Computed values

Formula & Space group & System & Method & Theoretical energy gap [eV] & lab value \\
\hline
Ga4InN5 & R-3m & +1% biaxial strain in the (0001) plane & HSEsol & 1.48 & Ga4InN5 (alloy, P63mc): band gap 2.66 eV (film, 45 nm, band-edge photoluminescence peak) \\
Al$_2$GaN$_4$Sc & #111 & biaxial ε$_∥$ = -1.6%, (001) plane & B3LYP & 4.87 & - \\